{"formula": "CdCl2-type NiI2", "sg": "R-3m", "xc": "r2SCAN", "lattice constant a [Å]": 3.958, "lattice constant c [Å]": 20.625, "measured": "a = 3.927 Å (CdCl2 type)"}
{"formula": "cubic potassium iodide (KI)", "sg": "Fm-3m", "xc": "optB86b-vdW", "lattice constant a [Å]": 7.014, "measured": "a = 7.066 Å (fcc, 298 K)"}
{"formula": "cubic trivanadium silicide", "xc": "r2SCAN", "formation energy [eV/atom]": -0.50, "measured": "formation enthalpy = -37 kcal/mol, or -0.401 eV/atom (A15, 298 K)"}
{"formula": "orthorhombic Ba3Tb2P4S16", "sg": "Pbcn", "xc": "PBE", "formation energy [eV/atom]": -1.20}
{"formula": "Sr2CuO2Br2", "sg": "I4/mmm", "xc": "r2SCAN", "cohesive energy [eV per atom]": 4.45}
{"formula": "NaCl-type ytterbium monoselenide", "xc": "RPBE", "bulk modulus [GPa]": 43, "measured": "bulk modulus = 61 GPa"}
{"formula": "rock-salt MnO", "sg": "Fm-3m", "xc": "B3LYP", "remark": "without LO-TO splitting", "highest zone-center phonon [cm-1]": 220, "measured": "highest zone-centre phonon = 262.1 cm⁻¹ (rock salt, paramagnetic, 300 K, inelastic neutron scattering)"}
{"formula": "rock-salt lead telluride", "sg": "Fm-3m", "xc": "vdW-DF2", "lattice constant a [Å]": 6.794, "measured": "a = 6.46 Å (cubic, 298 K)"}
{"formula": "beta-potassium hexafluoroaluminate", "xc": "rev-vdW-DF2", "lattice constant a [Å]": 13.324, "lattice constant c [Å]": 8.610}
{"formula": "ottemannite tin sesquisulfide", "xc": "revPBE", "remark": "it relaxed far from the starting structure", "volume [Å³/atom]": 38.5, "measured": "volume = 23.28 Å³/atom (diffraction)"}
{"formula": "NaBaP3O9", "sg": "P212121", "xc": "B3LYP", "calculated least direct gap [eV]": 7.51}
{"formula": "red bronze KMo3O9", "xc": "vdW-DF-cx", "calculated band gap [eV]": 0.70}